DFT results

Within MACE-MPA-0 (machine-learned potential), Ba2ScLiO4 [P4/mmm] is found to have a shear modulus (Hill average) of 28.59 GPa, a Young's modulus (Hill average) of 75.74 GPa, an elastic constant C11 of 149.5 GPa, an elastic constant C12 of 40.81 GPa, an elastic constant C13 of 34.39 GPa and an elastic constant C33 of 131.9 GPa.
SrLi2SiTe4 [I-42m] was studied in GGA-PBEsol, where its lowest optical phonon at the zone centre (negative if imaginary) equals 46.98 cm⁻¹.
Within revTPSS, Mg3Hg2O5 [Immm] is found to have a density of states within about 0.2 eV of the Fermi level of 0.121 states/eV per atom.
Within HSE, K2MnCl4Br2 [I4/mmm] ((001) plane strained biaxially by +2.4%, remaining dimensions unchanged) is found to have a calculated band gap of 1.4 eV.
When unstrained GeO2 (rutile, P42/mnm) is measured, the band gap is 4.6 eV (single crystal, spectroscopic ellipsometry). alpha-PbO2-type germanium dioxide ([010]–[100] shear strain: +4.5%) was studied in HSE, where its calculated band gap equals 4.0 eV.
Hf2TaNbC4 [P2/m] was studied in GGA-PBEsol, where its volume equals 12 Å³ per atom.
cadmium gallate [P-42m] was studied in GGA-PBEsol, where its shear modulus (Hill average) equals 29.72 GPa, its Young's modulus (Hill average) equals 80.80 GPa, its elastic constant C11 equals 112.8 GPa, its elastic constant C12 equals 97.99 GPa and its elastic constant C13 equals 72.36 GPa.
Within AM05, Nb4VCrC2N4 [Cm] is found to have a density of states within about 0.4 eV of the Fermi level of 0.403 states/eV per atom.
Within TPSS, CsH2PO3S [Cm] (remark: doubtful: it includes the strain energy of another functional's geometry) is found to have a formation energy of -1.5 eV per atom.
Ga4As3Bi [P-43m] was studied in r²SCAN, where its longitudinal speed of sound in a polycrystal equals 4.347 km/s, its transverse speed of sound in a polycrystal equals 2.537 km/s and its elastic Debye temperature equals 287.0 K.
Ti2CB [P-3m1] was studied in PBEsol+DMFT, where its largest lasting moment of a d shell in the paramagnet equals 0.060 μB, its largest instantaneous moment of a d shell equals 1.522 μB and its mass enhancement of the quasiparticles equals 1.075.
Ti3Zn2Ga [Cmmm] was studied in GGA-PBEsol, where its formation energy equals -0.3 eV per atom.